DFT results

According to RPBE, KMgBi [P4/nmm] has a volume of 36.4 Å³/atom.

At the MACE-MPA-0 (machine-learned potential) level, orthorhombic AlBAs2 [I2_12_12_1] shows a volume of 18.5 Å³/atom.

At the GGA-PBEsol level, Ta3WNbC5 [Imm2] shows a volume of 10.8 Å³/atom.

According to GGA-PBE, tetragonal SrSnN2 [P4/nmm] has a volume of 17.1 Å³/atom.

At the rigid-ion Morse (force field) level, GeSi2O6 [C2] (+0.75% biaxial strain in the (001) plane) shows a volume of 13.9 Å³/atom.

At the GFN1-xTB (tight binding) level, orthorhombic Sn3SiGe2 [Imm2] (biaxially strained by -1% in the (001) plane) shows a volume of 28.0 Å³/atom.

According to r2SCAN+D3(BJ), alpha-BeCl2 (biaxially strained by +1.2% in the (001) plane) has a volume of 22.4 Å³/atom. Measurements on unstrained BeCl2 (Ibam) find a volume of 22.58 Å³/atom (diffraction).

At the PET-OMat-S (machine-learned potential) level, ZrTiN2 [R-3m] shows a volume of 10.9 Å³/atom.

At the GGA-PBE level, tetragonal B2NSb [P-4m2] shows a volume of 12.1 Å³/atom.

At the GGA-PBE level, monoclinic PtNi4Zn5 [C2/m] (uniaxial strain ε = +3% along [100]) shows a volume of 12.8 Å³/atom.

According to DFT-LDA, cubic LiIn3 [Pm-3m] has a volume of 21.5 Å³/atom.

According to MACE-MPA-0 (machine-learned potential), orthorhombic ordered Ta1.5Nb1.5Sn [Pmm2] has a volume of 18.8 Å³/atom.

According to AM05, tetragonal BaMoS4 [I4_1/a] has a volume of 27.9 Å³/atom.

According to r2SCAN meta-GGA, Sn7Si [P3m1] has a volume of 33.2 Å³/atom.

According to SevenNet-l3i5 (machine-learned potential), rhombohedral ordered In0.5Al0.5As0.5Sb0.5 [R3m] has a volume of 29.6 Å³/atom.

According to GGA-PBEsol, trigonal RbAu3Se2 [P-3m1] (biaxially strained by +3.6% in the (0001) plane) has a volume of 28.5 Å³/atom. Measurements on unstrained RbAu3Se2 (P-3m1) find a volume of 28.17 Å³/atom (diffraction).

At the GGA-PBEsol level, tetragonal ordered Hf0.5Zr0.5O2 [P-4m2] (biaxially strained by -2% in the (001) plane) shows a volume of 10.6 Å³/atom.

At the GGA-PBE level, trigonal TiTaAl2 [P3m1] (biaxially strained by +1.2% in the (0001) plane) shows a volume of 17.5 Å³/atom.

At the EAM (force field) level, cubic Fe [Im-3m] (biaxially strained by -1.6% in the (001) plane) shows a volume of 11.5 Å³/atom. Experiment gives unstrained Fe (Im-3m) a volume of 11.78 Å³/atom (diffraction).

At the GGA-PBEsol level, Hg2SSe [Pmc21] shows a volume of 27.2 Å³/atom.

At the GGA-PBE level, Sc7AlN8 [R-3m] shows a volume of 11.2 Å³/atom.

According to rev-vdW-DF2, Al2Ge4O11 [P-1] (-0.5% uniaxial strain along [010]) has a volume of 13.8 Å³/atom.

At the r2SCAN+rVV10 level, orthorhombic ordered LaNiGa1.5Al0.5 [Amm2] (biaxially strained by -3% in the (010) plane) shows a volume of 18.9 Å³/atom.

At the r2SCAN+rVV10 level, rock-salt CrN [Fm-3m] (remark: not the ground state; doubtful) shows a volume of 9.1 Å³/atom. In the lab, CrN (Fm-3m) shows a volume of 8.92 Å³/atom (diffraction).

At the PET-MAD-S 1.6 (machine-learned potential) level, tetragonal LaYAl2O6 [I-42m] shows a volume of 10.5 Å³/atom.

According to SevenNet-l3i5 (machine-learned potential), hexagonal GdCo5 [P6/mmm] (remark: not the ground state) has a volume of 13.9 Å³/atom. Experimentally, it has a volume of 14.16 Å³/atom (diffraction).

According to PET-OMAD-S (machine-learned potential), tetragonal Li2PtF6 [P4_2/mnm] has a volume of 11.0 Å³/atom. Experiment gives it a volume of 10.93 Å³/atom (150 K, diffraction).

According to GGA-PBE, hexagonal ordered Ta0.5Nb0.5N [P-6m2] (biaxially strained by +3% in the (11-20) plane) has a volume of 11.2 Å³/atom.

According to GGA-PBE, Y2Pb2O7 [Fd-3m] has a volume of 14.4 Å³/atom.

According to DFT-LDA, tetragonal BSb [P4/nmm] has a volume of 17.4 Å³/atom.

At the MACE-MPA-0 (machine-learned potential) level, monoclinic BaZrAl8 [C2/m] shows a volume of 20.8 Å³/atom.

At the GGA-PBE level, PdPt2Te3 [Cmc21] (-1% biaxial strain in the (001) plane) shows a volume of 22.2 Å³/atom.